Cs3Ba6Ge2Cl7 (space group P-31m) / r2SCAN+rVV10 / cell volume per atom 37.8 Å3/atom
Ti2SnB2 (space group P-6m2, no. 187) / GGA-PBE / cell volume per atom 12.9 Å3/atom
BiBr3 (space group C2/m) / vdW-DF-cx / cell volume per atom 36.0 Å3/atom [experiment: volume 36.37 Å³/atom (diffraction)]
CsLiBr2 (space group P4/nmm) / HSE / cell volume per atom 33.9 Å3/atom
Lu2ThO4F2 (space group P-3m1, no. 164) / r²SCAN / cell volume per atom 13.2 Å3/atom
TbRu3B2 (space group P6/mmm, no. 191) / GGA-PBE / cell volume per atom 13.3 Å3/atom [experiment: volume 13.12 Å³/atom (diffraction)]
Mn7O12 (space group P-1, no. 2) / r2SCAN+U / cell volume per atom 10.9 Å3/atom
SrPtPb3 (space group I4mm) / r²SCAN / cell volume per atom 29.3 Å3/atom
Ce2Ni2Zn (space group Immm) / r²SCAN / cell volume per atom 18.7 Å3/atom
NaSnAs (space group P63mc) / GGA-PBE / cell volume per atom 28.2 Å3/atom
ErRhSi (space group Pnma) / r²SCAN / cell volume per atom 17.5 Å3/atom
EuAlO(BO3) (space group P-6, no. 174) / r²SCAN / cell volume per atom 11.3 Å3/atom
Rb2FeCl5 (space group P4/mmm) / r2SCAN+U / cell volume per atom 30.8 Å3/atom
CaCuSbF (space group P4/nmm) / r²SCAN / cell volume per atom 18.7 Å3/atom
BiSeBr (space group Pnma, no. 62) / r2SCAN+rVV10 / cell volume per atom 29.8 Å3/atom
LiMnTe2 (space group P3m1, no. 156) / GGA-PBE / cell volume per atom 30.5 Å3/atom